## tetragonal Br2 Cs1 F2 Rb1 (space group I4mm, #107), 3 GPa
PET-MAD-S 1.6 (machine-learned potential) results
atomic volume: 26.0 Å^3/atom

## trigonal As1 Ga2 In2 N3 (space group P3m1, #156)
PET-MAD-S 1.6 (machine-learned potential) results
atomic volume: 16.0 Å^3/atom

## tetragonal As1 Ga1 O4 (space group I4_1/amd, #141)
DFT (PBEsol) results
atomic volume: 10.4 Å^3/atom
lab value: As1 Ga1 O4 (P3121): volume = 13.63 Å³/atom (293 K, diffraction)

## tetragonal Bi1 Br1 Ca4 Te2 (space group I4/mmm, #139), 2 GPa
MACE-MPA-0 (machine-learned potential) results
atomic volume: 31.0 Å^3/atom

## monoclinic Ag1 Al2 Co2 (space group Cm, #8)
HISS results
remark: doubtful
atomic volume: 14.5 Å^3/atom

## cubic Li3 P1 (space group Pm-3n, #223)
vdW-DF3-opt1 results
atomic volume: 13.2 Å^3/atom
lab value: Li3 P1 (P63/mmc): volume = 14.63 Å³/atom (167 K, diffraction)

## hexagonal Ca1 Ir1 P1 (space group P-6m2, #187)
DFT (PBEsol) results
atomic volume: 19.3 Å^3/atom

## CrAu5 (space group Cmmm), -2.25% biaxial strain in the (001) plane
DFT (r2SCAN) results
atomic volume: 17.0 Å^3/atom

## rock-salt CaTe
MS2 results
atomic volume: 32.3 Å^3/atom
lab value: volume = 31.93 Å³/atom (diffraction)

## trigonal Cl6 Cs2 In1 Li1 (space group P-3m1, #164), -0.75% [1-100] uniaxial strain
DFT (r2SCAN) results
atomic volume: 28.9 Å^3/atom
lab value: unstrained Cl6 Cs2 In1 Li1 (R-3m): volume = 28.02 Å³/atom (diffraction)

## trigonal Mg1 Te3 Zn2 (space group P3m1, #156)
DFT (PBEsol) results
atomic volume: 29.6 Å^3/atom

## TaP (space group Pnma)
SCAN+rVV10 results
atomic volume: 15.9 Å^3/atom

## rhombohedral In2 La1 O6 Sc1 (space group R-3, #148), +0.8% [11-20] uniaxial strain
r2SCAN+rVV10 results
atomic volume: 15.1 Å^3/atom

## LuCuAl (space group P63/mmc)
DFT (r2SCAN) results
atomic volume: 18.3 Å^3/atom

## tetragonal Al3 Cu4 Ti1 (space group P4/mmm, #123)
HSEsol results
atomic volume: 13.1 Å^3/atom

## rhombohedral Cd1 Mg2 O4 Zn1 (space group R-3m, #166), 5 GPa
DFT-LDA results
atomic volume: 9.7 Å^3/atom

## LiO (space group P42/mnm)
BLYP results
atomic volume: 10.6 Å^3/atom
lab value: LiO (P63/mmc): volume = 8.37 Å³/atom (diffraction)

## orthorhombic Al1 Ga2 N3 (space group Imm2, #44), (001) plane strained biaxially by -1%
mBEEF results
atomic volume: 10.9 Å^3/atom

## monoclinic Br1 Ca1 S2 Sb1 (space group C2/m, #12)
rev-vdW-DF2 results
atomic volume: 26.5 Å^3/atom

## SrPdSi3 (space group I4mm)
rev-vdW-DF2 results
atomic volume: 18.7 Å^3/atom

## rhombohedral Pb1 Pd5 (space group R32, #155)
OFR2 results
atomic volume: 15.9 Å^3/atom

## Cs3La2ScS6 (space group Cm)
DFT (r2SCAN) results
atomic volume: 30.6 Å^3/atom

## In4GaP5 (space group R3m)
GFN1-xTB (tight binding) results
atomic volume: 25.6 Å^3/atom

## hexagonal Al1 Cu1 Ti1 (space group P6_3/mmc, #194)
DFT (PBEsol) results
atomic volume: 14.3 Å^3/atom

## monoclinic Ba1 P3 (space group C2/m, #12)
hybrid DFT (HSE06) results
atomic volume: 24.8 Å^3/atom

## monoclinic ordered CdS0.75Te0.25 (space group Pm, #6)
hybrid DFT (HSE06) results
atomic volume: 27.7 Å^3/atom

## tetragonal In2 Mg1 Se4 (space group I-4, #82)
hybrid DFT (HSE06) results
atomic volume: 29.0 Å^3/atom

## tetragonal Al1 As2 In2 Sb1 (space group I-4m2, #119), 6 GPa
DFT (PBEsol) results
atomic volume: 25.8 Å^3/atom

## rhombohedral Ca1 Ga3 Li1 Ru1 (space group R3m, #160), (0001) plane strained biaxially by -1.5%
PET-OMAD-S (machine-learned potential) results
atomic volume: 16.8 Å^3/atom

## hexagonal Ba2 Cl6 Sr1 (space group P-62m, #189)
DFT (r2SCAN) results
atomic volume: 27.9 Å^3/atom

## rhombohedral N2 Sr1 Zr1 (space group R-3m, #166)
DFT (r2SCAN) results
atomic volume: 14.6 Å^3/atom

## TiNi4Cu (space group F-43m)
HISS results
atomic volume: 11.5 Å^3/atom